DFT results

r2SCAN predicts that tin [#20] has a V/N of 36.4 Å^3/atom. When Sn (I41/amd) is measured, the volume is 27.06 Å³/atom (298 K, diffraction).